Calculated properties

crystal & space group & case & theory & remark & result & measured \\
\hline
ordered Hg$_{0.4}$Zn$_{0.6}$Se & R3m & - & DFT-PBEsol & - & incompressibility 58 GPa & - \\
AgGeH$_6$Tl & P312 & - & DFT-PBEsol & - & average DOS within approximately ±0.2 eV of the Fermi level 0.110 states/eV per atom; elastic tensor component C$_{11}$ 47.83 GPa; elastic tensor component C$_{12}$ 43.08 GPa; elastic tensor component C$_{13}$ 21.17 GPa; elastic tensor component C$_{33}$ 21.18 GPa; elastic tensor component C$_{44}$ 14.38 GPa & - \\
LaLuV2O8 & I-4m2 & +0.5% biaxial strain in the (001) plane & DFT (r2SCAN) & without LO-TO splitting & highest-frequency Γ mode without LO–TO splitting 909 cm⁻¹ & - \\
Ga$_3$La$_4$Ni & Pmm2 & - & DFT (r2SCAN) & - & average DOS within approximately ±0.2 eV of the Fermi level 0.870 states/eV per atom & - \\
ScZrIr2 & P4/mmm & - & hybrid DFT (HSE06) & - & frequency of the lowest Γ-point optical mode (negative values denote imaginary frequencies) 76.39 cm⁻¹ & - \\
In4SnO8 & C2/m & - & DFT (LDA) & doubtful: it relaxed to a cell whose proportions differ from the given one's by over 8% & ΔE$_f$ -1.91 eV atom⁻¹ & - \\
IrPt & P4/mmm & - & DFT (r2SCAN) & doubtful & Fermi velocity averaged over the Fermi surface 4.347 10⁵ m/s & - \\
YSF & P4/nmm & - & hybrid DFT (HSE06) & - & atomic volume 19.3 Å³/atom & YSF (P63/mmc): volume 19.75 Å³/atom (diffraction) \\
AuRhIn2 & P4/mmm & - & DFT-PBEsol & - & frequency of the lowest Γ-point optical mode (negative values denote imaginary frequencies) 17.45 cm⁻¹ & - \\
GeMoPd & P$\bar{6}$2m & - & MACE-MPA-0 (machine-learned potential) & doubtful: it relaxed to a cell whose proportions differ from the given one's by over 8%; without LO-TO splitting & highest-frequency Γ mode without LO–TO splitting 241 cm⁻¹ & - \\
CMo$_3$N$_3$Nb & P3m1 & - & SevenNet-l3i5 (machine-learned potential) & - & frequency of the lowest Γ-point optical mode (negative values denote imaginary frequencies) 65.29 cm⁻¹ & - \\
ordered NbAs$_{0.25}$P$_{0.75}$ & Pmm2 & -3% biaxial strain in the (001) plane & PET-MAD-S 1.6 (machine-learned potential) & - & atomic volume 15.9 Å³/atom & - \\
AlAsHNa & P6$_3$mc & - & PBEsol+D3(BJ)-ATM & - & incompressibility 41 GPa & - \\
Cl$_6$KPb$_2$Tl & R3 & +3% biaxial strain in the (10-10) plane, other dimensions held & DFT (r2SCAN) & - & nearest-neighbor distance averaged over all atoms 2.926 angstrom; minimum first-shell coordination distance d$_{min}$ of K 3.231 angstrom; maximum first-shell bond length around potassium 3.272 angstrom & - \\
LaGaO3 & P63/mmc & - & r²SCANh & - & calculated E$_g$ (direct) 4.101 eV & LaGaO3 (Pnma): band gap 4.4 eV \\
AcHgO6I & P312 & +1% biaxial strain in the (10-10) plane & DFT-PBEsol & - & energy difference ΔE with respect to the unstrained lattice 1.081 meV atom⁻¹; mean in-plane stress σ$_∥$ (positive = tensile) 1.109 GPa & - \\